Computed values

TaW7 (Im-3m, #229) | r2SCAN | electron-phonon resistivity at 300 K: 4.5 μΩ cm
LuAl2 (Fd-3m, #227), lattice fixed to that of LaAl2 | PBEsol | electron-phonon resistivity at 300 K: 32.0 μΩ cm
211 MAX phase Nb2AlC | r2SCAN | electron-phonon resistivity at 300 K: 16.2 μΩ cm [lab value: resistivity 29 μΩ cm (300 K)]
tetragonal YC2 (I4/mmm), -1% uniaxial strain along [001] | r2SCAN | electron-phonon resistivity at 300 K: 14.1 μΩ cm [lab value: unstrained YC2 (CaC2 type, I4/mmm): resistivity 30 μΩ cm (polycrystal, 293 K, hot-pressed, 3-20% porosity)]
Ni2Ga3 (P-3m1, #164), (0001) plane strained biaxially by +1% | PBEsol | electron-phonon resistivity at 300 K: 7.7 μΩ cm
Hf2ZrC3 (P-3m1, #164) | PBEsol | electron-phonon resistivity at 300 K: 14.8 μΩ cm
face-centered cubic Pt, +4.5% uniaxial deformation along [110], cell otherwise fixed | r2SCAN | electron-phonon resistivity at 300 K: 14.0 μΩ cm [lab value: unstrained Pt (face-centered cubic, Fm-3m): resistivity 10.6 μΩ cm]
TaN (P63/mmc, #194) | PBEsol | electron-phonon resistivity at 300 K: 16.5 μΩ cm [lab value: TaN (hexagonal): resistivity 135 μΩ cm (293 K)]
B2 RuAl, (111)-plane biaxial strain: -2.25%, cell clamped out of plane | PBEsol | electron-phonon resistivity at 300 K: 5.8 μΩ cm [lab value: unstrained RuAl (Pm-3m): resistivity 14.3 μΩ cm (polycrystal, 300 K, van der Pauw)]
Nb2AsC MAX phase | PBEsol | electron-phonon resistivity at 300 K: 17.6 μΩ cm [lab value: resistivity 130 μΩ cm (211 MAX phase, 300 K)]
rock-salt TiN (Fm-3m), +2% uniaxial strain along [111] | PBEsol | electron-phonon resistivity at 300 K: 15.0 μΩ cm [lab value: unstrained TiN (rock-salt, Fm-3m): resistivity 25 μΩ cm]
AlB2-type TiB2, (0001) plane strained biaxially by -1.5% | r2SCAN | electron-phonon resistivity at 300 K: 5.6 μΩ cm [lab value: unstrained TiB2 (P6/mmm): resistivity 6.6 μΩ cm (single crystal, 298 K)]
Ba (Im-3m), -1.2% uniaxial strain along [111] | PBEsol | electron-phonon resistivity at 300 K: 30.3 μΩ cm [lab value: unstrained Ba (Im-3m): resistivity 36 μΩ cm (293 K)]
omega-phase Ti | r2SCAN | electron-phonon resistivity at 300 K: 57.1 μΩ cm [lab value: Ti (P63/mmc): resistivity 42 μΩ cm (293 K, handbook value)]
fcc Cu, (001) plane strained biaxially by -1.6% | r2SCAN | electron-phonon resistivity at 300 K: 1.7 μΩ cm [lab value: unstrained Cu (fcc, Fm-3m): resistivity 1.75 μΩ cm]
fcc Ir (Fm-3m, #225), [001]–[110] shear strain: +5.4% | PBEsol | electron-phonon resistivity at 300 K: 4.8 μΩ cm [lab value: unstrained Ir (fcc, Fm-3m): resistivity 4.7 μΩ cm (298 K)]
Ga (Cmce) | PBEsol (remark: doubtful: the k-mesh, or the interpolation on it, may be too coarse) | electron-phonon resistivity at 300 K: 12.7 μΩ cm [lab value: resistivity 15.2 μΩ cm (298 K)]
cubic Laves phase YAl2 | r2SCAN (remark: doubtful) | electron-phonon resistivity at 300 K: 28.9 μΩ cm
Ti2AlC MAX phase | r2SCAN | electron-phonon resistivity at 300 K: 11.1 μΩ cm [lab value: resistivity 22.7 μΩ cm (ceramic)]
ZrTaAl2 (P4/mmm, #123) | PBEsol | electron-phonon resistivity at 300 K: 17.4 μΩ cm
fcc Pd, [110]–[001] shear strain: +3.38% | PBEsol | electron-phonon resistivity at 300 K: 8.1 μΩ cm [lab value: unstrained Pd (Fm-3m): resistivity 10.8 μΩ cm (293 K)]
δ′-NbN | PBEsol | electron-phonon resistivity at 300 K: 14.7 μΩ cm [lab value: NbN (fcc, Fm-3m): resistivity 78 μΩ cm]
HfNbC2 (P-3m1, #164), lattice fixed to that of TaNbC2 | r2SCAN | electron-phonon resistivity at 300 K: 48.7 μΩ cm
Al (Fm-3m), +1.6% biaxial strain in the (111) plane, other dimensions held | r2SCAN | electron-phonon resistivity at 300 K: 2.4 μΩ cm [lab value: unstrained Al (fcc, Fm-3m): resistivity 2.67 μΩ cm]